Computed values

[GGA-PBE] BaSrTiPbO6 (space group Pmm2), +2.4% biaxial strain in the (001) plane, other dimensions held (remark: doubtful): hole conductivity effective mass (directional harmonic mean) = 1.440 m₀
[GGA-PBEsol] ScBi2AlO6 (space group R3), +3% biaxial strain in the (0001) plane (remark: doubtful): hole conductivity effective mass (directional harmonic mean) = 2.180 m₀
[LDA] SrCaPb2O6 (space group I-42m), on the lattice of SrCaSn2O6: hole conductivity effective mass (directional harmonic mean) = 0.631 m₀
[GGA-PBE] In2GaAlN4 (space group P3m1): hole conductivity effective mass (directional harmonic mean) = 0.259 m₀
[TPSS] cubic SrZrO3, +1% biaxial strain in the (111) plane: hole conductivity effective mass (directional harmonic mean) = 1.262 m₀
[optB88-vdW] Li3AsO4 (space group Pmn21), +2.4% uniaxial strain along [001]: hole conductivity effective mass (directional harmonic mean) = 2.986 m₀
[GGA-PBEsol] Ca2MgZnN2I2 (space group Cmm2), on the lattice of Ca2MgCdN2I2 (remark: doubtful): hole conductivity effective mass (directional harmonic mean) = 1.728 m₀
[PBE+U] Hf2ZrGeO8 (space group P2) (remark: doubtful): hole conductivity effective mass (directional harmonic mean) = 4.707 m₀
[GGA-PBEsol] TaNbO5 (space group P21/m), at 16 GPa: hole conductivity effective mass (directional harmonic mean) = 1.926 m₀
[GGA-PBE] Li4TiO4 (space group Cmcm), +1% uniaxial strain along [001], other dimensions held (remark: doubtful): hole conductivity effective mass (directional harmonic mean) = 2.059 m₀
[LDA] BiCuSeO (space group P4/nmm), -3% biaxial strain in the (110) plane (remark: doubtful: the gap is so narrow that the bands may be inverted): hole conductivity effective mass (directional harmonic mean) = 0.413 m₀ [lab value: unstrained BiCuSeO (P4/nmm): hole mass = 0.6 m_e (powder)]
[GGA-PBEsol] WSnS4 (space group I-4): hole conductivity effective mass (directional harmonic mean) = 0.406 m₀
[PBE+U] SrCaHf2O6 (space group P4/mmm) (remark: doubtful): hole conductivity effective mass (directional harmonic mean) = 1.276 m₀
[rev-vdW-DF2] SnGeS2 (space group P2_1/m): hole conductivity effective mass (directional harmonic mean) = 0.460 m₀
[LDA] Al8P3As5 (space group Pm): hole conductivity effective mass (directional harmonic mean) = 0.279 m₀
[r2SCAN+rVV10] Sn2HfSiO8 (space group P2), on the lattice of Sn2GeSiO8: hole conductivity effective mass (directional harmonic mean) = 2.090 m₀
[GGA-PBE] orthorhombic BiF3, -4.5% biaxial strain in the (001) plane (remark: doubtful): hole conductivity effective mass (directional harmonic mean) = 1.892 m₀
[GGA-PBE] YSc2Al2N5 (space group R3m) (remark: doubtful: the gap is so narrow that the bands may be inverted): hole conductivity effective mass (directional harmonic mean) = 0.414 m₀
[GGA-PBE] rutile-type CaBr2 (space group P42/mnm): hole conductivity effective mass (directional harmonic mean) = 1.766 m₀
[GLLB-SC] SnGeN2 (space group Ima2), -1.5% biaxial strain in the (001) plane: hole conductivity effective mass (directional harmonic mean) = 0.615 m₀
[PBEsol+U] Pb2HfTiO6 (space group I4mm): hole conductivity effective mass (directional harmonic mean) = 0.497 m₀
[rSCAN] xenotime-type ScPO4, +1% biaxial strain in the (001) plane, other dimensions held: hole conductivity effective mass (directional harmonic mean) = 2.464 m₀
[GGA-PBEsol] Ba2PbTiO6 (space group Fm-3m) (remark: doubtful): hole conductivity effective mass (directional harmonic mean) = 1.120 m₀
[GGA-PBE] Pb6S5Se (space group P-3m1) (remark: doubtful): hole conductivity effective mass (directional harmonic mean) = 0.145 m₀
[GFN1-xTB (tight binding)] GaB4P5 (space group Cm), +3.6% shear strain between [001] and [010]: hole conductivity effective mass (directional harmonic mean) = 0.248 m₀, elastic strain energy = 4.474 meV/atom, shear stress = 2.873 GPa
[r2SCAN+rVV10] BaSrZr2O6 (space group Pmm2) (remark: doubtful): hole conductivity effective mass (directional harmonic mean) = 1.339 m₀
[r²SCAN] BaSrMn2O6 (space group P-6m2), -2.4% uniaxial strain along [1-100] (remark: not the ground state; doubtful): hole conductivity effective mass (directional harmonic mean) = 3.180 m₀
[r²SCAN] K2SnCl6 (space group Fm-3m), +2.4% uniaxial strain along [110] (remark: doubtful): hole conductivity effective mass (directional harmonic mean) = 1.173 m₀
[GGA-PBEsol] MgGeN2 (space group P3m1), -0.5% biaxial strain in the (0001) plane (remark: doubtful: the gap is so narrow that the bands may be inverted): hole conductivity effective mass (directional harmonic mean) = 0.378 m₀
[GGA-PBE] Al2B3N3P2 (space group Cm), at 20 GPa (remark: doubtful): hole conductivity effective mass (directional harmonic mean) = 0.439 m₀
[GLLB-SC] KSrCO3F (space group P-6m2), -2% biaxial strain in the (0001) plane (remark: doubtful): hole conductivity effective mass (directional harmonic mean) = 2.768 m₀
[GGA-PBE] Ca2TiSnO6 (space group P4/mmm): hole conductivity effective mass (directional harmonic mean) = 1.213 m₀